First-principles data

BiP (No. 160) was studied in HSE, where its computed smallest direct gap equals 0.442 eV. Within HSE06@PBE, LiAlW2O8 (No. 3) (-2.25% (100) biaxial strain, out-of-plane dimension fixed) is found to have a computed smallest direct gap of 5.026 eV. Within DFT-LDA, PbSnO3 (No. 99) is found to have a computed smallest direct gap of 2.071 eV. Measurements on PbSnO3 (Fd-3m) find a band gap of 2.8 eV (powder, UV-vis diffuse reflectance). rock-salt ZnO (+1.6% (001) biaxial strain, out-of-plane dimension fixed) was studied in RPBE, where its computed smallest direct gap equals 2.192 eV. In the lab, unstrained ZnO (P63mc) shows a band gap of 3.37 eV (powder, 10 K, photoluminescence). CdZnSn2O6 (R3) was studied in PBE0@PBE, where its computed smallest direct gap equals 3.450 eV. NaLiClBr (No. 160) (uniaxial strain ∥ [0001]: -2.25%) was studied in GGA-PBE, where its computed smallest direct gap equals 4.608 eV. 3C-SiC (No. 216) (biaxial ε∥ = +1%, (111) plane) was studied in GW (G0W0 from PBE), where its computed smallest direct gap equals 5.484 eV. Experimentally, unstrained SiC (3C, F-43m) has a smallest direct gap of 5.8 eV (X5v-X1c critical point transition, assigned with band calculation, reflectivity). BaSrHf2O6 (No. 123) (uniaxial strain ∥ [010]: -1%) was studied in HSE, where its computed smallest direct gap equals 5.383 eV. Within PBE0@PBE, ordered W0.5Mo0.5Se2 (No. 164) (biaxial ε∥ = +4.5%, (0001) plane) is found to have a computed smallest direct gap of 2.165 eV. When unstrained W0.5Mo0.5Se2 (alloy, P63/mmc) is measured, the smallest direct gap is 1.6 eV (80 K, reflectance). InAl2N3 (No. 156) was studied in mBJ, where its computed smallest direct gap equals 2.017 eV. Within DFT-LDA, InNbO4 (Cmmm) is found to have a computed smallest direct gap of 1.990 eV. MgCd3S2Se2 (Cm) (-1% biaxial strain in the (001) plane) was studied in HSE06@PBE, where its computed smallest direct gap equals 1.915 eV.